Computed values

Compound & Space group & Functional & Result & measured \\
\hline
CsO3I & R3m, #160 & HSE06 & atomic volume 21.1 Å^3/atom & volume = 20.37 Å³/atom (296 K, diffraction) \\
Y3Co2Ni & P4/mmm, #123 & r2SCAN & total magnetic moment per atom 0.18 Bohr magnetons per atom & - \\